DFT results

BaPbMo2O6 in Fm-3m; r²SCAN; volume: 13 Å³/atom
Ga4TeSeS2 in Cm, biaxial ε_∥ = -1%, (100) plane; r²SCAN+D3(BJ); volume: 25 Å³/atom
VNbMo4 in P-3m1; HSEsol; volume: 15 Å³/atom
CuAu-ordered CuAlSe2; rev-vdW-DF2; volume: 22 Å³/atom; vs observed: CuAlSe2 (I-42d): volume = 21.54 Å³/atom (diffraction)
Sb2O5 in Fdd2, +2% biaxial strain in the (001) plane; GGA-PBEsol (remark: doubtful: two programs disagree under PBEsol); volume: 14 Å³/atom; vs observed: unstrained Sb2O5 (C2/c): volume = 11.37 Å³/atom (diffraction)
KSnH in Ama2; HSE06; volume: 28 Å³/atom
Na4H2O2BrCl in Pm; GGA-PBEsol; volume: 16 Å³/atom
Mg4CuTl in I422; r²SCAN+rVV10; volume: 21 Å³/atom